Computed values

r2SCAN+rVV10 gives InPS4 (space group #82) a volume of 24.0 Å³ per atom. When it is measured, the volume is 23.87 Å³/atom (diffraction).